Zn3Se3·8H2O (#44); r2SCAN+rVV10; density: 2.70 g/cm³; energy above competing phases: 27 meV/atom; cohesive energy: 3.44 eV/atom
chromium dioxide (CrO2) (#63); r2SCAN+U; density: 4.17 g/cm³; energy above competing phases: 119 meV/atom; vs measured: CrO2 (rutile, P42/mnm): density = 4.89 g/cm³ (X-ray density)
B2 Ca1 Rh2 Ru1 (#65); PBEsol; theoretical band gap: 0.00 eV
Au3 Bi2 K3 (#166); r2SCAN+rVV10; shear modulus: 12 GPa; Young's modulus: 30.9 GPa
H1 Rh3 Ti1 (#221); r²SCAN; net moment: 0.00 μB/atom
Cs2NiIrO6 (P-3m1); r²SCAN; largest atomic moment: 1.06 μB; magnetisation: 0.00 T; lead of parallel spins over the best other order: -21 meV per magnetic atom
Cu1 Dy1 Eu1 S3 (#62); r²SCAN; density: 6.19 g/cm³; energy above competing phases: -16 meV/atom; states at Fermi level: 0.12 per eV per atom
Al2 B2 O7 Sr1 (#167); HSE06; net moment: 0.00 μB/atom
BaSi2O2N2 (P21); r²SCAN; volume: 13.7 Å³/atom; vs measured: BaSi2O2N2 (Pbcn): volume = 13.27 Å³/atom (diffraction)
Ba1 Cu2 Te2 (#62), temperature: 300; PET-MAD, anharmonic (SCPH), static frequency at 300 K, on a structure that the potential relaxed and DFT didn't; static frequency of the lowest optical mode at Γ at 300 K by SCPH in a learned potential: 35 cm⁻¹
Co3 Li1 Rh4 (#229), double counting: fixed, kelvin: 600; PBEsol+DMFT at 600 K with a fixed double counting; magnetic ions' share of the states at the poorer edge of the gap by DMFT, taken as 0 if there is no gap or a wide band sets it: 0.0 %
As1 Na1 Sr1 (#194); r²SCAN; energy of formation: -0.99 eV/atom
Lu1 Na1 O2 (#141); HSE06; energy of formation: -2.87 eV/atom
Ho1 S3 Sc1 (#155); r2SCAN+rVV10; energy of formation: -2.28 eV/atom
Ba1 O6 Sn1 Ti2 (#99); r²SCAN; density: 5.59 g/cm³; energy above competing phases: 104 meV/atom; cohesive energy: 6.06 eV/atom
Li4 N4 U1 Zr1 (#164); r²SCAN; energy of formation: -1.18 eV/atom
VF4 (Fdd2), transition: Néel; r2SCAN+U+rVV10 fit to orders; mean-field Néel temperature by the fit to orders: 29 K; Curie-Weiss temperature by the fit to orders: 5 K
Ca2 Pd1 Sn1 (#225); PBE; net moment: 0.00 μB/atom
TiO2 (C2); HSE06; theoretical least direct gap: 4.35 eV; density: 2.30 g/cm³; energy above competing phases: 141 meV/atom; vs measured: TiO2 (anatase, I41/amd): smallest direct gap = 3.5 eV; TiO2 (rutile, P42/mnm): density = 4.23 g/cm³ (natural mineral)
defect chalcopyrite zinc gallium selenide; r2SCANh; theoretical least direct gap: 2.62 eV; density: 5.12 g/cm³; energy above competing phases: -27 meV/atom; vs measured: band gap = 2.2 eV (defect chalcopyrite, 298 K, approximate), density = 5.21 g/cm³ (defect chalcopyrite, structure uncertain)
LuAlO3 (Cmcm); r²SCAN; theoretical band gap: 3.96 eV
Al2 O12 Sr3 Te2 (#115); r²SCAN; energy of formation: -2.42 eV/atom
calcium carbonate (CaCO3) (#15); r²SCAN; bulk modulus: 79 GPa; vs measured: CaCO3 (R-3c): bulk modulus = 74.7 GPa (adiabatic)
As2 Ba1 Fe1 Ti1 (#67); r²SCAN; density: 5.75 g/cm³; cohesive energy: 4.33 eV/atom; states at Fermi level: 0.312 per eV per atom